First-principles data

r2SCAN gives monoclinic K2Cd(N3)4 in P2, No. 3 a mean atomic volume of 19.0 Å³/atom.

r2SCAN predicts that orthorhombic RbTeF5 in Ima2, No. 46 has a mean atomic volume of 19.4 Å³/atom. Experiment gives RbTeF5 (Pnma) a volume of 18.03 Å³/atom (diffraction).

r2SCAN+U+rVV10 gives tetragonal SrCaFe2O4 in I4/mmm, No. 139 a mean atomic volume of 13.0 Å³/atom.

r2SCAN+rVV10 gives tetragonal BiPdO2Cl in I4mm, No. 107 a mean atomic volume of 16.4 Å³/atom.

PBE gives hexagonal Mo2Re2C3 in P63/mmc, No. 194 a mean atomic volume of 10.9 Å³/atom.

r2SCAN+rVV10 gives orthorhombic CsZnFeTe3 in Pmm2, No. 25 a mean atomic volume of 32.9 Å³/atom.

r2SCAN+D4 predicts that monoclinic La2TeI4 in C2/c, No. 15 (spin polarization neglected) has a mean atomic volume of 38.1 Å³/atom.

r2SCAN predicts that cubic K2MgCoF6 in Fm-3m, No. 225 has a mean atomic volume of 13.0 Å³/atom.

HSE06+D3 gives monoclinic TaOI2 in C2/m, No. 12 a mean atomic volume of 25.6 Å³/atom. In experiments on TaOI2 (C2/m), the volume is 26.61 Å³/atom (293 K, diffraction).

r2SCAN+U predicts that tetragonal Ra2TiMoO6 in I4/mmm, No. 139 has a mean atomic volume of 13.7 Å³/atom.

r2SCAN gives triclinic LiOH·2H2O in P1, No. 1 a mean atomic volume of 7.1 Å³/atom.

r2SCAN+rVV10 predicts that tetragonal BaBi2Te4 in I-42d, No. 122 has a mean atomic volume of 35.9 Å³/atom.

HSE06 predicts that orthorhombic CsTcO(OH)F2 in Pnma, No. 62 has a mean atomic volume of 14.4 Å³/atom.

r2SCAN predicts that monoclinic Ba2SrPuO6 in P21/c, No. 14 has a mean atomic volume of 17.1 Å³/atom.

r2SCAN gives rhombohedral BaAlBO4 in R3, No. 146 a mean atomic volume of 13.5 Å³/atom.

r2SCAN gives monoclinic BaCr2F7 in Cc, No. 9 a mean atomic volume of 13.6 Å³/atom.